DFT results

Compound, Symmetry, System, Method, Remark, Result, experiment
Co₂Cs₂As₂O₇, "Cm, monoclinic", -, r²SCAN, -, maximum local spin moment 2.860 μ_B, -
CdMn₃Se₄ (cadmium manganese selenide), "P3m1, trigonal", +1.6% (0001) biaxial strain, PBE0, -, maximum local spin moment 4.547 μ_B, -
La₂FeAlO₆ (lanthanum iron aluminum oxide), "P4/mmm, tetragonal", -, PBEsol, doubtful, maximum local spin moment 2.094 μ_B, -
CoHgAs₂O₇, "C2/c, monoclinic", -, r²SCAN, -, maximum local spin moment 2.690 μ_B, -
Ni₂CoOF₄, "Cmc2₁, orthorhombic", -, r²SCAN, -, maximum local spin moment 2.730 μ_B, -
KMnS₂ (potassium manganese sulfide), "C2/c, monoclinic", "uniaxially strained by +1.6% along [100], zero transverse strain", PBE, -, "maximum local spin moment 1.716 μ_B; energy relative to the unstrained structure 0.449 meV per atom; σ (uniaxial, tension positive) 0.487 GPa", -
CdMnS2, Cm, on the lattice of CdZnS2, mBJ, -, maximum local spin moment 4.424 μ_B, -
PtCo₃SnS₂ (platinum cobalt tin sulfide), "R-3m, rhombohedral", [0001] axis strained uniaxially by -1.6%, PBEsol, -, "maximum local spin moment 0.778 μ_B; energy relative to the unstrained structure 2.119 meV per atom; σ (uniaxial, tension positive) -2.649 GPa", -
RbYCr₂O₆ (rubidium yttrium chromium oxide), "P4/mmm, tetragonal", -, HSE06, -, maximum local spin moment 1.814 μ_B, -
MnFePt₆ intermetallic, "P4/mmm, tetragonal", -, r²SCAN, -, maximum local spin moment 4.040 μ_B, -
TiV₂Sn intermetallic, "I4/mcm, tetragonal", -, PBE, -, maximum local spin moment 0.000 μ_B, -
NiSrC₂O₆, "R-3m, rhombohedral", -, PBE+U, -, maximum local spin moment 1.820 μ_B, -
YNi₃Al₄O₁₂ (yttrium nickel aluminum oxide), "Im-3, cubic", -, PBE+U, -, maximum local spin moment 1.220 μ_B, -
PrBiTe2Cl2, P4mm, +1% uniaxial strain along [110], PBE+D3, -, maximum local spin moment 2.223 μ_B, -
Ni₁₆V₆GeSi₆, "Fm-3m, cubic", -, PBE, -, maximum local spin moment 0.980 μ_B, -
CaMnS₂ (calcium manganese sulfide), "I4₁/amd, tetragonal", -, r²SCAN, -, maximum local spin moment 4.416 μ_B, -
6H-perovskite FeRu₂Ba₃O₉, -, -, PBE+U, -, maximum local spin moment 4.220 μ_B, -
lacunar spinel GaV₄S₈, "F-43m, cubic", -, HSE06, -, maximum local spin moment 1.435 μ_B, "GaV4S8 (R3m): ordered moment 0.3 μB (for V, the larger of two sites' moments, at 1.5 K, by neutron diffraction, on a powder)"
Li₂Co₂O₃ (lithium cobalt oxide), "P4₃2₁2, tetragonal", -, PBE+U, -, maximum local spin moment 2.580 μ_B, -
CoO, R3m, -, PBEsol, -, maximum local spin moment 2.022 μ_B, "CoO (NaCl type): ordered moment 3.8 μB (for Co, low temperature, type 2 structure, moment 11.5 deg from [001], neutron diffraction)"
NaCrMnO4, Pnma, -, PBE+U, -, maximum local spin moment 3.270 μ_B, -
Co3ZnFe8O16, P-4m2, -, PBE+U, -, maximum local spin moment 4.290 μ_B, -
MgNiO₂ (magnesium nickel oxide), "R-3m, rhombohedral", -, HSE03, -, maximum local spin moment 1.701 μ_B, -
MnNiF₄ (manganese nickel fluoride), "Cmmm, orthorhombic", with the lattice vectors of FeNiF₄, PBE, -, maximum local spin moment 4.402 μ_B, -